crystal	space group	case	functional	remark	result	observed
SbFeO3	R3m, rhombohedral	+1.5% uniaxial strain along [0001]	SevenNet-l3i5 (machine-learned potential)	-	energy difference ΔE with respect to the unstrained lattice 0.943 meV per atom; uniaxial stress (+ tensile, − compressive) 1.466 GPa	-
CsPbI2Br	Pmmm	started as P21/m	GGA-PBEsol	-	E_form -1.23 eV atom⁻¹	-
Cs2TlInF6	Fm-3m, cubic	-	PBE0	-	calculated min. direct gap 6.355 eV	-
PdAuSn8	C222	-0.8% biaxial strain in the (010) plane	GGA-PBEsol	-	a 6.403 Å; lattice constant b 11.59 Å; lattice parameter c 6.436 Å; density 8.714 g/cc; mean NN distance 2.786 Å; shortest Sn–neighbor distance in the first coordination shell 2.775 Å	-
ordered Hf0.5Zr0.5O2	R-3m, rhombohedral	on the lattice of HfTiO4	GGA-PBEsol	-	calculated min. direct gap 3.894 eV	-
anti-CdCl2-type Cs2O	-	-0.75% biaxial strain in the (0001) plane	PET-MAD-S 1.6 (machine-learned potential)	doubtful: it relaxed to a cell whose proportions differ from the given one's by over 8%	V/N 32.7 Å3/atom	unstrained Cs2O (R-3m): volume 33.10 Å³/atom (diffraction)
InGaSSe	R3m, rhombohedral	-	PBE+D3(BJ)	-	a 3.800 Å; lattice parameter c 24.06 Å; density 4.894 g/cc; mean NN distance 2.510 Å	-
Ru3IrO8	C2/m	-0.75% biaxial strain in the (001) plane	GFN1-xTB (tight binding)	-	energy difference ΔE with respect to the unstrained lattice 0.943 meV per atom; mean in-plane stress σ_∥ (positive = tensile) -1.813 GPa	-
ordered Hf0.5Zr0.5S2	P-3m1, trigonal	at 2 GPa	GW (G₀W₀@PBE)	-	calculated min. direct gap 2.204 eV	-
Er3V2MnGe6	Cmmm, orthorhombic	-	GGA-PBE	-	E_form -0.54 eV atom⁻¹	-
WReSe4	P21/m, monoclinic	at 6 GPa	LDA	-	N(E) within ~0.4 eV of E_F 0.315 states/eV per atom	-
CdIn4As4S	R3m	+0.5% biaxial strain in the (10-10) plane	SevenNet-0 (machine-learned potential)	-	V/N 29.2 Å3/atom	-